Crystal  Space group  Method  Cell volume per atom [Å³ per atom]  measured
CsNbB2O6  Pmn2_1  optB88-vdW  14.8  volume 14.58 Å³/atom (diffraction)
Cs2NaBiCl6  Fm-3m  r2SCAN+D3  31.4  volume 31.87 Å³/atom (298 K, diffraction)
IrSn2  Fm-3m  PET-OMATPES (a learned potential that was trained on r2SCAN), at its own relaxed structure and not DFT's  21.5  volume 21.22 Å³/atom (diffraction)
bowieite (Rh2S3)  -  r2SCAN+D4  15.6  volume 15.54 Å³/atom (diffraction)